ordered Sn0.5Ge0.5Te(010) surface (Cm, No. 8), 4.3-Å-thick slab by LDA -> EA 4.2 eV
α-GeSe, two-dimensional structure, 1-layer slab by LDA -> EA 3.7 eV; vs experiment: GeSe (Pnma): electron affinity = 4.27 eV (ionisation energy less the band gap)
BiVO4(100) surface (P4/nbm, No. 125), 8.4-Å-thick slab by PBEsol -> EA 5.6 eV
ordered Ge0.5Si0.5O2(010) surface (Cc, No. 9), 8.9-Å-thick slab by PBE -> EA 5.5 eV
CdZrCSe (P3m1), (11-20) surface, 8.0 Å film by PBE0@PBE -> EA 3.1 eV
Na4ZrCO6 (C2), (100) surface, 14.0 Å film by LDA -> EA 1.8 eV
α-cristobalite-like CO2(001) surface, 12.7-Å-thick slab by r2SCAN -> EA 3.1 eV
NaBiSSe(11-20) surface (R3m, No. 160), 4.1-Å-thick slab by PBEsol -> EA 2.7 eV
AlBN2, (11-20) film, about 9 Å thick ({110} on the underlying cubic axes) by PBEsol -> EA 2.7 eV
CsI, (001)-oriented slab, ~8 Å thick by PBE -> EA 1.5 eV
ordered Cd0.5Zn0.5S(11-20) surface (P3m1, No. 156), 5.9-Å-thick slab by PBEsol -> EA 3.9 eV
MgCO3(110) surface (Pnma, No. 62), 4.7-Å-thick slab by PBE -> EA 2.7 eV
HfReS2Te2(110) surface (Imm2, No. 44), 5.3-Å-thick slab by PBE -> EA 4.6 eV
ordered Hf0.5Ti0.5O2(010) surface (P21/m, No. 11), 7.7-Å-thick slab by PBEsol+U -> EA 3.3 eV
ordered Sn0.5Ge0.5Se0.5S0.5, two-dimensional structure by LDA -> EA 4.2 eV
AlB2N3 (Imm2), (100) surface, 4.1 Å film by PBE -> EA 4.3 eV
MgZn3S2Se2 (P3m1), (11-20) surface, 5.9 Å film by HSE06@PBE -> EA 3.1 eV
Sr2PdO3, (001)-oriented slab, t ≈ 13 Å, outermost Sr atoms replaced with Ca by optB88-vdW -> EA 3.1 eV
WSSe (R3m, No. 160), two-dimensional structure, 1-layer slab by PBEsol (remark: doubtful) -> EA 4.0 eV
HfSnZr2O8, sheet by optB88-vdW -> EA 5.7 eV
SnZnSe2 (R3m), sheet, 3 layers by LDA (remark: doubtful) -> EA 4.3 eV
ordered ZnSe0.5Te0.5(11-20) surface (P3m1, No. 156), 6.2-Å-thick slab by RPBE -> EA 3.2 eV
AlGaN2 (P3m1), (11-20) surface, 6.3 Å film by PBE0@PBE -> EA 2.9 eV
SnSi2Ge3(010) surface (Cm, No. 8), H-passivated thin film, t = 6.1 Å by PBE -> EA 3.0 eV
SiGe3 (Imm2), (010) surface, 6.5 Å film, hydrogen-capped by optB86b-vdW -> EA 3.9 eV
diamond cubic Si (Fd-3m), (001) surface, 5.4 Å film, hydrogen-capped by PBEsol -> EA 3.5 eV
B3As2Sb(100) surface (Imm2, No. 44), 3.5-Å-thick slab by PBE -> EA 4.0 eV
Sc2Ge2Se5 (P-3m1, No. 164), two-dimensional structure, 1-layer slab by LDA -> EA 5.2 eV
CaCdBr4 (C2/m, No. 12), two-dimensional structure, 1-layer slab by PBE+D3(BJ) -> EA 4.0 eV
GeSb2Se2Te2 (R3m, No. 160), two-dimensional structure, 1-layer slab by LDA (remark: doubtful) -> EA 4.2 eV
SrPb2Sn3O6, two-dimensional structure by PBE (remark: doubtful) -> EA 1.3 eV
α-V2O5 (Pmmn), (010) surface, 17.4 Å film by LDA -> EA 6.1 eV; vs experiment: V2O5 (Pmmn): electron affinity = 6.46 eV